First-principles data

At the r2SCANh level, mullite-type Bi2Ga4O9 shows a high-frequency dielectric constant ε_∞ of 4.09, a min ω_opt(Γ) of -20 cm^-1 and an ω_max(Γ) with LO–TO splitting of 892 cm^-1.
At the DFT (r2SCAN) level, orthorhombic Sc2IrGa (space group Pmmm) (NM calculation) shows a volumetric mass density of 8.29 g/cm3, an E_coh of 5.39 eV/atom and a DOS at the Fermi level of 0.416 per eV per atom.
At the DFT (r2SCAN) level, chalcopyrite NaPN2 (space group I-42d) shows a lattice thermal conductivity along the most conductive direction at 300 K (BTE, r2SCAN) of 18.18 W m-1 K-1.
According to r2SCAN+rVV10, monoclinic KAg3Te2(001) (space group C2/m) has an ionization potential (IP) of 3.0 eV.
According to r2SCAN+rVV10, monoclinic NdBrF2(001) (space group P21/m) has a surface energy γ of 0.4 J/m^2.
According to hybrid DFT (HSE06), trigonal InCrTeO6 (space group P-31c) has a HSE06 BTE mean free path Λ_50 at 50% thermal conductivity accumulation at 300 K of 80.1 nm and a proportion of heat-carrying phonon scattering due to 4-phonon interactions at 300 K (Peierls-Boltzmann equation, HSE06 hybrid functional) of 2.9 %.
At the Boltzmann equation in r2SCAN level, calcite-type scandium orthoborate (space group R-3c) shows a ratio of coherence conductivity κ_c to total lattice thermal conductivity κ_L at 300 K (BTE with the r2SCAN functional) of 2.29 %, a κ_ph anisotropy ratio (max/min, 300 K, r2SCAN-BTE) of 1.07, a r2SCAN phonon thermal conductivity κ_ph in the direction of poorest heat conduction at 300 K of 17.13 W m-1 K-1, an average phonon linewidth-to-frequency ratio at 300 K from the Boltzmann transport equation with r2SCAN of 1.09 % and a lattice thermal conductivity (κ_xx + κ_yy + κ_zz)/3 at 300 K (r2SCAN, BTE) of 17.94 W m-1 K-1. Measurements on ScBO3 (R-3c) find a thermal conductivity of 23 W/(m K) (along c, 300 K, absolute steady-state longitudinal heat flow).
At the r2SCANh level, monoclinic Rb2TiCl4F2 (space group C2/m) shows a net magnetization of 0.0 Bohr magnetons per atom.
According to r2SCANh, monoclinic lanthanum oxysulphate (La2O2(SO4)) (space group C2/c) (remark: without LO-TO splitting) has a top zone-centre optical mode of 1171 cm^-1.
At the r2SCAN+rVV10 level, CuHg2AlTe4 (space group I-4) shows a shear modulus G of 19 GPa and a modulus of elasticity of 51 GPa.
According to Boltzmann equation in r2SCAN, Gd3AlO (space group Pm-3m) (remark: without scattering by electrons or spins; metallic, and in good metals electrons carry most of the heat; the lattice part leaves out scattering by electrons, so may be too high) has a κ_ph anisotropy ratio (max/min, 300 K, r2SCAN-BTE) of 1.00, a minimum principal component of κ_ph(300 K) from the BTE at the r²SCAN level of 7.33 W m-1 K-1 and an average κ_L (r2SCAN, 300 K) of 7.3 W m-1 K-1.
According to DFT (PBEsol), Hf3C2N (space group Immm) has a net magnetization of 0.0 Bohr magnetons per atom.
At the G0W0 from PBEsol level, orthorhombic Co2Ni (space group Pnma) shows a PBEsol+G0W0 quasiparticle lifetime of electrons 2 eV above the Fermi level of 2.8 fs, an electron inelastic mean free path at 2 eV (G0W0 on top of PBEsol) of 2.7 nm, an electron inelastic mean free path at 5 eV (G0W0 on top of PBEsol) of 1.6 nm, an inelastic lifetime τ of 2 eV holes from PBEsol-based G0W0 of 2.1 fs, a hole inelastic mean free path at 2 eV (G0W0 on top of PBEsol) of 0.4 nm and a majority-to-minority electron IMFP ratio λ↑/λ↓ at 2 eV from G₀W₀ with a PBEsol starting point of 8.7.
According to HSEsol, Ga2SiTe (space group I-42d) (remark: without LO-TO splitting) has a top zone-centre optical mode of 417 cm^-1.
According to DFT (r2SCAN), orthorhombic BaAu5Si2 (space group Pnma) has a calculated band gap E_g of 0.0 eV.
According to r2SCAN+U+rVV10, Cr2WO6 (space group Pbcn) has a volume per atom of 10 Å3/atom. When Cr2WO6 (P42/mnm) is measured, the volume is 10.28 Å³/atom (diffraction).